DFT results

GGA-PBEsol predicts that tetragonal Al2HgCa2 (I4/mmm, #139) (wavelength: 532, thickness: 10) has a CIELAB chroma C*ab of 10, a solar absorptance αs (flat surface) of 21 %, a visible light transmittance of a film 10 nm thick of 54 %, a spectral width of the hyperbolic region of 0.00 eV and a polarization contrast in reflectance at 532 nm of 50 points. GGA-PBEsol gives cubic Tc4W3Zr (Im-3m, #229) a theoretical density of 13.99 g/cm3 and an electronic DOS g(EF) of 0.68 per eV per atom. r2SCAN+rVV10 predicts that Li3AgNb4O12 (R3) has an atomic volume of 11 Å³ per atom. the Bethe-Salpeter equation (on r2SCAN's bands) predicts that monoclinic TaNaSeF4 (Cc, #9) has a BSE binding energy of the lowest singlet exciton of 1.516 eV, an E(first bright exciton) − E(S1) of 0.000 meV, an offset above S1 of the lowest singlet exciton that is not optically dark of 0.000 meV, a total oscillator strength of the first bright excitonic transition of 1.66 per nm³, a polarization-maximized oscillator strength of the lowest bright excitonic transition of 5.0 per nm³ and an exciton singlet–triplet splitting of 229.2 meV. r2SCAN+rVV10 gives BiSnTe4 (P-3m1) (remark: only rough, in a semimetal) a ratio of the second-largest to the largest principal plasma energy of 1. r²SCAN predicts that cubic PbSc3B (Pm-3m, #221) has an atomic volume of 20 Å³ per atom. Experimentally, it has a volume of 19.75 Å³/atom (diffraction). r²SCAN gives hexagonal CuCaGe (P6_3/mmc, #194) a maximum on-site magnetic moment of 0.07 μB, a net magnetization of 0.06 T, a magnitude of the spin polarisation of the Fermi-level density of states of 47 % and an E(lowest non-FM order) − E(FM) of 15 meV per magnetic atom. r²SCAN predicts that orthorhombic ZnYb (Cmcm, #63) has a heat of formation of -0.3 eV/atom.